Computed values

[WC] Y4SnGeSe2 (space group P2/m, No. 10): reflectance R at λ = 589 nm = 41.07 %, 589 nm refractive index = 3.000, k at 589 nm = 2.088, 193 nm refractive index = 1.555, k at 193 nm = 2.061
[r2SCAN+D3(BJ)] HfTaSe4 (space group P-3m1), +0.5% biaxial strain in the (0001) plane: unit cell dimension a = 3.639 Å, unit cell dimension c = 12.40 Å, crystallographic density Dx = 7.885 g/cm^3, mean nearest-neighbour distance = 2.630 Å, shortest Se–X distance (X in the first shell) = 2.620 Å, longest center-to-vertex distance in the Se coordination polyhedron = 2.641 Å
[PET-OMAD-S (machine-learned potential)] NbIr (space group P4/mmm, No. 123), uniaxial strain ε = +2% along [001]: cell volume per atom = 15.6 Å³/atom; vs experimental value: unstrained NbIr (P4/mmm): volume 15.66 Å³/atom (diffraction)
[MS-B86bl] Ir2Si (space group P-62m, No. 189): cell volume per atom = 13.8 Å³/atom
[HSE06+D3] CS14 (space group R-3m, No. 166), under 2 GPa pressure: cell volume per atom = 23.3 Å³/atom; vs experimental value: CS14 (R-3m) at ambient pressure: volume 25.30 Å³/atom (diffraction)
[LAK] Mg4Pt2GaSn (space group P-6m2): computed band gap = 0.00 eV
[DFT (LDA)] InTe-II: cell volume per atom = 28.1 Å³/atom; vs experimental value: volume 29.22 Å³/atom (diffraction)
[BLYP] Pt2IrNiSi4 (space group Pm, No. 6): computed band gap = 0.00 eV